Simulation summary

Na2O (space group Fm-3m), -2.4% uniaxial strain along [111] by B3LYP → calculated min. direct gap 3.717 eV
HfO2 (space group P42/nmc), at 5 GPa by LDA (VWN) → calculated min. direct gap 4.555 eV; vs measured: HfO2 (monoclinic, P21/c) at ambient pressure: smallest direct gap = 5.61 eV (powder, 300 K, diffuse reflectance)
beta-germanium nitride, +3% strain along [0001], no Poisson relaxation by PBEsol (remark: doubtful) → calculated min. direct gap 1.721 eV
4H-zinc sulfide by PBE0@PBE → calculated min. direct gap 4.217 eV; vs measured: band gap = 3.85 eV (4H)
rutile zinc fluoride (space group P4₂/mnm), biaxially strained by +2.4% in the (001) plane, cell otherwise fixed by LDA → calculated min. direct gap 3.215 eV; vs measured: unstrained ZnF2 (P42/mnm): band gap = 7.0 eV
wurtzite zinc telluride, external pressure of 2 GPa by revPBE → calculated min. direct gap 1.641 eV; vs measured: ZnTe (P63mc): band gap = 2.3 eV (nanostructure, micro-photoluminescence of single nanowires at room temperature)
ordered Ge₀.₇₅Si₀.₂₅O₂ (space group P2), under uniaxial strain of +1.5% in the [100] direction by mBJ → calculated min. direct gap 3.850 eV
antiferrodistortive strontium titanate, -3.6% equibiaxial strain in (001) by mBJ → calculated min. direct gap 3.134 eV; vs measured: unstrained SrTiO3 (perovskite, I4/mcm): band gap = 3.26 eV (single crystal, 3 K, optical absorption)
ordered Sn₀.₂₅Si₀.₇₅C (space group P4̄3m) by GW (G₀W₀@PBE) → calculated min. direct gap 2.474 eV
ordered Al₀.₅Ga₀.₅N (space group Cm) by LDA → calculated min. direct gap 3.267 eV
AlBAs₂ (space group R3m) by GW (G₀W₀@PBEsol) → calculated min. direct gap 1.251 eV
boron thiophosphate (space group I222), biaxially strained by +3.6% in the (001) plane, cell otherwise fixed by r2SCAN+D3(BJ) → calculated min. direct gap 2.583 eV; vs measured: unstrained BPS4 (alloy, Ibam): band gap = 3.3 eV (UV-vis-NIR spectroscopy)
ZrSnS₃Se (space group P3m1), -3.6% equibiaxial strain in (0001) by HSE06 (remark: doubtful: the step to a band edge, which was taken from another method's bands, may not hold here) → calculated min. direct gap 1.799 eV
LaScO3 (space group P-3m1), on the lattice of LaYO3 by PBE → calculated min. direct gap 3.011 eV; vs measured: unstrained LaScO3 (Pnma): band gap = 6.0 eV (onset of optical conductivity)
cadmium dolomite (Cd₀.₅Mg₀.₅CO₃) by PBE0@PBE → calculated min. direct gap 7.257 eV
ordered CuIn₀.₅Ga₀.₅O₂ (space group C2/m) by PBEsol → calculated min. direct gap 0.689 eV